MACE-MPA-0 (machine-learned potential) run on Mo2RuN3 (Cmc21) finished: formation enthalpy = -0.09 eV/atom
DFT (PBE) run on Li4Br3Cl (Pm-3m) (remark: without LO-TO splitting) finished: highest-frequency Γ mode without LO–TO splitting = 206 cm^-1
DFT (PBEsol) run on ordered NiSi₀.₂₅Ge₀.₇₅ (Pm), +1% uniaxial strain along [010] finished: cell volume per atom = 12.8 Å³/atom
DFT (PBEsol) run on NbSi₂Zr (Pmmm), at 5 GPa (remark: without LO-TO splitting) finished: highest-frequency Γ mode without LO–TO splitting = 407 cm^-1
GFN1-xTB (tight binding) run on Pb4SSe2Te (C2/m), -1% uniaxial strain along [010] finished: cell volume per atom = 26.0 Å³/atom
DFT (PBE) run on Al₃La₅Ni₂ (Cmcm) finished: magnetic moment per atom = 0.00 μ_B/atom
PET-OMat-S (machine-learned potential) run on Zn4SnSiO8 (I-4), -0.5% biaxial strain in the (110) plane finished: ΔE vs. the undeformed cell = 0.355 meV atom⁻¹, direction-averaged in-plane stress σ_ip (positive for tension) = -0.866 GPa
DFT-LDA run on Fe₂Mn (Cmmm), +1% biaxial strain in the (001) plane finished: magnetic moment per atom = 1.67 μ_B/atom
DFT (PBEsol) run on NbNiSi (F-43m) finished: mean density of states in a window of roughly ±0.2 eV centred on E_F = 0.935 states/eV per atom, average Fermi velocity = 3.120 10⁵ m/s
DFT (PBEsol) run on O₆Sr₂TeZn (C2/m), +0.75% biaxial strain in the (001) plane finished: maximum first-shell bond length around strontium = 2.627 Å, strain perpendicular to the (001) plane = -0.568 %
DFT (PBEsol) run on InSe (P63/mmc) finished: formation enthalpy = -0.41 eV/atom [measured: InSe (R3m): formation enthalpy -118 kJ/mol (at 298 K)]
SevenNet-0 (machine-learned potential) run on AlBa₂O₆Ta (Fm-3m) finished: G_Hill = 80.94 GPa, aggregate Young's modulus Y (VRH) = 206.9 GPa, VRH Poisson's ratio = 0.278, isotropic aggregate V_P = 5.989 km s⁻¹, isotropic aggregate V_S = 3.321 km s⁻¹, Debye temperature from elastic wave velocities = 467.3 K
r2SCAN meta-GGA run on InN₃ScY (P3m1) finished: cell volume per atom = 12.8 Å³/atom
DFT (PBEsol) run on Si2CN4 (Aea2), +1.2% biaxial strain in the (001) plane finished: maximum first-shell bond length around silicon = 1.747 Å, strain perpendicular to the (001) plane = -0.679 %
PBE0@PBE run on GeN₄Si₂ (P2₁/m), -3% biaxial strain in the (001) plane, other dimensions held finished: calculated E_g (direct) = 6.433 eV
DFT (PBE) run on Ge₂Si₄W₃ (Cm), +1.5% biaxial strain in the (001) plane finished: cell volume per atom = 14.6 Å³/atom